{"formula": "Ba2ScTaO6", "sg": "Pmm2", "xc": "r2SCAN+rVV10", "calculated minimum direct band gap [eV]": 1.825, "measured": "Ba2ScTaO6 (Fm-3m): band gap = 4.66 eV (powder, diffuse reflectance)"}
{"formula": "In2AlPSb2", "sg": "P3m1", "case": "at 2 GPa", "xc": "B3PW91", "calculated minimum direct band gap [eV]": 0.275}
{"formula": "SnSiO4", "sg": "P21", "case": "+1% biaxial strain in the (010) plane, other dimensions held", "xc": "DFT-PBE", "calculated minimum direct band gap [eV]": 2.707}
{"formula": "Ga3Al2P3As2", "sg": "R3m", "xc": "DFT-r2SCAN", "calculated minimum direct band gap [eV]": 1.766}
{"formula": "LuVAs2Cl2", "sg": "Pm", "xc": "r2SCAN+rVV10", "calculated minimum direct band gap [eV]": 0.698}
{"formula": "alpha-NaCoO2", "case": "at 20 GPa", "xc": "revPBE", "calculated minimum direct band gap [eV]": 1.156}
{"formula": "TiSiC2", "sg": "P63mc", "case": "at 8 GPa", "xc": "HSEsol", "calculated minimum direct band gap [eV]": 1.583}
{"formula": "ZrGeSi2O8", "sg": "C2/m", "case": "+1.6% biaxial strain in the (001) plane", "xc": "GW (G₀W₀@PBE)", "calculated minimum direct band gap [eV]": 4.854}
{"formula": "AlAs", "xc": "DFT-PBE", "calculated minimum direct band gap [eV]": 1.762, "measured": "smallest direct gap = 3.14 eV (zincblende, 300 K, transmission)"}
{"formula": "GeSi3O8", "sg": "R3m", "xc": "DFT-PBE", "calculated minimum direct band gap [eV]": 4.594}
{"formula": "HfSSe", "sg": "P3m1", "xc": "DFT-HSE06", "calculated minimum direct band gap [eV]": 2.418}
{"formula": "ZrSSe", "sg": "P3m1", "case": "on the lattice of SnSSe", "xc": "DFT (LDA)", "calculated minimum direct band gap [eV]": 1.086}